Lattice constant c, by material and method

Nd2O2Te (I4/mmm)
- calculated, DFT (PBEsol): 12.62 Å
- expt.: 12.771 Å (X-ray diffraction)

LiTlO2 (I41/amd)
- calculated, r2SCAN meta-GGA: 9.115 Å
- expt.: 9.255 Å (β, tetragonal α-LiFeO2 type, X-ray diffraction)

SmCu2Sn2 (P4/nmm)
- calculated, DFT (PBEsol): 10.49 Å
- expt.: 10.095 Å (CaBe2Ge2 type)

Mg5Hg3 (P63/mcm)
- calculated, r2SCAN meta-GGA: 5.805 Å
- calculated, DFT (PBE): 5.848 Å
- expt.: 5.93 Å (D8_8 type)

Lu2Si2O7 (P41212)
- calculated, HSE06 hybrid DFT: 11.98 Å
- expt.: 11.954 Å (293 K, diffraction)

Ti3NiS6 (R-3)
- calculated, r2SCAN meta-GGA: 16.93 Å
- calculated, DFT (PBEsol): 16.7 Å
- expt.: 16.98 Å (diffraction)

K3NaP2O6F2 (P-3m1)
- calculated, HSE06 hybrid DFT: 7.425 Å
- calculated, r2SCAN meta-GGA: 7.352 Å
- expt.: 7.374 Å (diffraction)

beta-Nb2N (P-31m)
- calculated, DFT (PBEsol): 4.948 Å
- calculated, DFT-LDA: 4.92 Å
- calculated, r2SCAN meta-GGA: 4.982 Å
- calculated, DFT (PBE): 4.994 Å
- expt.: 4.988 Å (β)
- expt.: 4.987 Å

Gd3MnGaS7 (P63)
- calculated, PBE+U: 6.173 Å
- expt.: 6.07 Å

HgO (P3121)
- calculated, DFT (PBE): 8.985 Å
- expt.: 8.681 Å (trigonal)

K4OBr2 (I4/mmm)
- calculated, DFT (PBEsol): 16.39 Å
- calculated, r2SCAN meta-GGA: 16.52 Å
- calculated, HSE06 hybrid DFT: 16.63 Å
- expt.: 16.527 Å (anti-K2NiF4 type)

BaPd2P2 (P4/mmm)
- calculated, DFT (PBE): 5.688 Å
- calculated, DFT (PBEsol): 5.588 Å
- calculated, r2SCAN meta-GGA: 5.721 Å
- expt.: 5.647 Å (CeMg2Si2 type, powder)